DFT results

formula & space group & system & experiment & method & remark & cell volume per atom [A^3/atom] \\
\hline
orthorhombic barium disilicide & - & - & volume = 29.03 Å³/atom (diffraction) & DFT-PBEsol & - & 27.7 \\
V₄NbC₄ & I4/m & - & - & PET-OMAD-S (machine-learned potential) & - & 10.1 \\
TaAu & Cmme & - & - & PET-MAD-S 1.6 (machine-learned potential) & doubtful: it relaxed to a cell whose proportions differ from the given one's by over 8% & 17.6 \\
HfPdAgGa & F-43m & - & - & DFT-PBEsol & - & 16.5 \\
Ba₂ScNaO₄ & P4/mmm & - & - & SCAN+rVV10 & - & 18.5 \\
Ti₂AuC & R3m & - & - & DFT-PBEsol & - & 13.5 \\
LuBi2O4Cl & P4/mmm & - & volume = 16.18 Å³/atom (diffraction) & hybrid DFT (HSE06) & - & 16.4 \\
ordered Ge₀.₂₅Sn₀.₇₅ & I4̄2d & - & - & hybrid DFT (HSE06) & - & 31.8 \\
MgScPtCu & F4̄3m & - & - & DFT (r2SCAN) & - & 16.3 \\
MgTaCu₂ & P4/mmm & - & - & DFT (r2SCAN) & - & 14.9 \\
Ir₂CuGa & Fm3̄m & - & - & PET-OMat-S (machine-learned potential) & - & 13.7 \\
ScRhTe & F4̄3m & - & - & DFT-PBEsol & - & 20.3 \\
CaZn₂WO₆ & R3 & - & - & MACE-MPA-0+D3(BJ) (machine-learned potential) & - & 12.2 \\
CsH₂I & Pmmn & - & - & PBEsol+D3(BJ) & - & 26.8 \\
NaBa2CsCl6 & R3 & - & - & PET-MAD-S 1.6+D3(BJ) (machine-learned potential) & - & 35.8 \\
Si₆C₄SnGe & Cm & - & - & DFT (r2SCAN) & - & 14.9 \\
δ-Pd2Al3 & P-3m1 & at 3 GPa & - & TM & - & 15.4 \\
In₅GaAsPSb₄ & Cm & uniaxial strain ∥ [100]: +1% & - & DFT (LDA) & - & 30.2 \\
indium(III) nitride (InN) & P6₃/mmc & - & InN (P63mc): volume = 15.39 Å³/atom (diffraction) & DFT-PBEsol & - & 12.9 \\
HgZnSSe & R3m & -0.5% biaxial strain parallel to (0001) & - & DFT-PBEsol & - & 23.6 \\
Cs₂MoOF₅ & I4mm & - & - & DFT (r2SCAN) & - & 21.1 \\
PbCdSSe & P3m1 & - & - & DFT-PBEsol & - & 27.5 \\
PbGe4Si & P3m1 & - & - & DFT-PBEsol & - & 25.0 \\
Mg₂Sc₃Cu & P4/mmm & - & - & MACE-MPA-0 (machine-learned potential) & - & 21.5 \\